| Crystal | Space group | Case | Method | Remark | Result | experimental value |
|---|---|---|---|---|---|---|
| TiPtGe2 | Pmc21 | (010) surface, 19.4 Å film | PBE | - | surface energy γ 1.25 J/m^2 | - |
| ordered Sc0.6Al0.4N | C2/m | - | PBE | - | enthalpy of formation -1.55 eV per atom | - |
| magnesium acetylide | I4/mmm | - | PBE | - | theoretical bandgap 1.67 eV | - |
| Al2As3B | P3m1 | - | AM05 | - | theoretical max. energy gap near E_F 0.298 eV; theoretical E_gap (HOMO-LUMO) 0.298 eV | - |
| CuAu-ordered InGaSb2 | P-4m2 | - | PBEsol | - | cell volume per atom 31.6 Å³ per atom | - |
| Nb3Si8W | Immm | - | r2SCAN | - | density of states N(E) averaged over approximately E_F ± 0.4 eV 0.259 states/eV per atom | - |
| AgCu3Ni2Sn2 | Pm | - | r2SCAN | - | density of states N(E) averaged over approximately E_F ± 0.4 eV 0.429 states/eV per atom | - |
| ordered Sn0.25Si0.25Ge0.5 | P3m1 | (11-20) surface plane, H-terminated 6.2 Å slab | PBEsol | - | electron affinity (EA) 3.21 eV | - |
| Al2InP3 | I-4m2 | neutral Al self-interstitial, 30 atoms per supercell | PBEsol | - | theoretical max. energy gap near E_F 1.160 eV; theoretical E_gap (HOMO-LUMO) 0.000 eV | - |
| LaPd5YZn5 | P3m1 | In dopant on a Zn site (site 3 of 3), 1/15 substitution | r2SCAN | - | ΔE_sub 0.21 eV | - |
| ordered Ge2.5Si0.5N4 | R-3m | - | r2SCAN | - | theoretical max. energy gap near E_F 2.687 eV; theoretical E_gap (HOMO-LUMO) 2.687 eV | - |
| w-boron nitride | P6_3mc | (10-10) surface plane, d_slab = 6.6 Å | r2SCAN | - | electron affinity (EA) 1.05 eV | BN (cubic, F-43m): electron affinity -0.3 eV |
| CdCuMg4O6 | P2/m | N dopant on an O site (site 1 of 4), with 16.7% nitrogen | r2SCAN | - | maximum local spin moment 0.667 μB | - |
| hcp titanium | - | (11-20) surface plane, d_slab = 5.8 Å | PBEsol | - | surface energy γ 2.09 J/m^2 | Ti (P63/mmc): mean surface energy 1.7 J/m² |
| ZrO2 | Pca21 | N substituting for O (3-fold site), 12.5% N | HSE06@PBE | - | theoretical E_gap (HOMO-LUMO) 2.251 eV; net spin magnetization integrated over the cell 1 μB; maximum local spin moment 0.271 μB | - |
| ordered W0.5Mo0.5C | Pmm2 | N dopant on a C site (next to 2 Mo and 4 W), 1/16 substitution | PBEsol | - | lattice parameter along the a axis 2.817 Å; b-axis length 2.896 Å; lattice constant c 5.013 Å; doped-site bond distance d_avg, averaged over the 6 nearest neighbours 2.189 Å; volumetric strain based on volume per atom -0.232 % | - |
| AsO6PbSb | P312 | (11-20) surface plane, d_slab = 10.4 Å | HSE06@PBE | - | theoretical bandgap 3.85 eV | - |
| zinc-blende AlP | F-43m | (110) surface, 13.6 Å film | r2SCAN | - | theoretical bandgap 1.36 eV | bulk AlP (F-43m): band gap 2.45 eV (300 K, indirect absorption edge) |
| AlAsIn2Sb2 | P3m1 | neutral H interstitial, biaxial ε_∥ = +2%, (0001) plane in the ordered lattice's basis, cell size 24 atoms | PBEsol | - | maximum displacement of a host atom from its unrelaxed position 0.609 Å | - |
| SSe7SiSn3 | P1 | - | PET-MAD-S 1.6 (machine-learned potential) | - | bulk modulus 17 GPa | - |
| InO4ScZn | R3m | (11-20) surface plane, d_slab = 6.9 Å | LDA | - | theoretical direct band gap 1.625 eV | - |
| ordered WS1.5Te0.5 | Pmn2_1 | - | r2SCAN+D3(BJ) | - | modulus of rigidity (Hill average) 39.84 GPa; Young's modulus (Voigt–Reuss–Hill average) 96.11 GPa; VRH Poisson's ratio 0.206 | - |
| CaV2O6 | C2/m | (110) surface, 3.4 Å film | PBEsol | - | ⟨d_NN⟩ 1.752 Å; film thickness (nucleus to nucleus) 2.221 Å; smallest interatomic separation 1.658 Å | - |
| C14 Be2Mo | P63/mmc | neutral Mo-on-Be antisite (site 1 of 2), 36-atom cell | r2SCAN | - | density of states N(E) averaged over approximately E_F ± 0.4 eV 0.282 states/eV per atom | - |
| NbO4Ti | I-4m2 | - | BLYP | - | density of states N(E) averaged over approximately E_F ± 0.2 eV 0.582 states/eV per atom; degree of spin polarisation around E_F 52.59 %; maximum local spin moment 0.365 μB | - |
| NiAs-type MgTe | P63/mmc | (10-10) surface, 7.2 Å film | HSE06 | - | theoretical bandgap 2.22 eV | bulk MgTe (phase not stated): band gap 3.49 eV |
| zinc-blende CdTe | F-43m | Cl substituting for Te, 1 in 16 | PBE | - | ΔE_sub 0.26 eV | - |
| HfNbO8Ta2 | Imm2 | (0 1 0) surface plane, d_slab = 10.5 Å | r2SCAN | - | work function φ 3.28 eV | - |
| ordered Sn0.75Ge0.25 | Cc | - | PBE | - | density of states N(E) averaged over approximately E_F ± 0.4 eV 0.282 states/eV per atom | - |
| body-centered cubic metallic lithium | - | (1 1 0) surface plane, d_slab = 12.1 Å | SevenNet-0 (machine-learned potential) | - | surface energy γ 0.27 J/m^2 | - |
| GeNiPdSi | Pmn2_1 | (1 0 0) surface plane, d_slab = 5.0 Å | PET-OMat-S (machine-learned potential) | - | surface energy γ 1.14 J/m^2 | - |
| ordered FeSi0.75Ge0.25 | R3 | neutral Fe on the Si site, 32 atoms per supercell | r2SCAN | doubtful: the moment doesn't fit the electron count, so bands are partly filled on this k-mesh | net spin magnetization integrated over the cell 23.18 μB; maximum local spin moment 2.940 μB | - |